First-principles data

Compound, Space group, Case, Theory, Atomic volume [Å³ per atom], experiment
tetragonal KIn4, "I4/mmm, No. 139", -, DFT (r2SCAN), 30.0, -
scheelite scandium vanadate, -, -, hybrid DFT (HSE06), 10.4, ScVO4 (I41/amd): volume = 11.72 Å³/atom (diffraction)
LiPt, P-6m2, -, DFT (r2SCAN), 13.6, volume = 13.62 Å³/atom (diffraction)
monoclinic Ba31O30(OH)Br, "Cm, No. 8", -, PBE0, 21.4, -
TiMoC, P4/nmm, -, DFT (r2SCAN), 12.4, -
rhombohedral Ti2Mo2Al, "R-3m, No. 166", -, DFT (r2SCAN), 15.8, -
LaRu2SbN, Cmcm, -, DFT (r2SCAN), 18.0, -
monoclinic RhIrSi2, "P2_1/m, No. 11", -, DFT (r2SCAN), 13.9, -
monoclinic InGaI3, "P2_1/m, No. 11", -, r2SCAN+rVV10, 38.5, -
tetragonal La3MoN5, "I4/mcm, No. 140", -, DFT (r2SCAN), 15.7, -
orthorhombic Y2Al25N27, "F222, No. 22", -, DFT (r2SCAN), 10.9, -
orthorhombic TiSnSeS2, "Pnma, No. 62", -, r2SCAN+rVV10, 22.4, -
tetragonal LiBC (lithium borocarbide), "I4_1md, No. 109", -, DFT (r2SCAN), 6.8, -
triclinic As23Te2S24Br23, "P1, No. 1", -, HSE06+D3, 24.5, -
cubic Ti7WC8, "Fm-3m, No. 225", -, DFT (r2SCAN), 10.1, -
orthorhombic CaNdAlO4, "Cmmm, No. 65", -, DFT (r2SCAN), 11.8, -
monoclinic Ag47InS24, "P2/m, No. 10", -, r2SCANh, 20.7, -
stannite-type Cu2HgSnS4, -, -, r2SCAN+rVV10, 21.0, -
UB6O12, P21/c, -, DFT (r2SCAN), 18.0, -
CoGaSn, F-43m, -, DFT (r2SCAN), 16.9, -
monoclinic Y3InSe5, "P2/m, No. 10", -, r2SCAN+rVV10, 28.4, -
Sn2Mo3O8, R3m, -, DFT (r2SCAN), 15.7, -
CaSc2O4, Pnma, -, r2SCAN+rVV10, 11.6, volume = 11.80 Å³/atom (diffraction)
triclinic Ag2HgGeSe2S2, "P1, No. 1", non-spin-polarized, DFT (r2SCAN), 24.6, -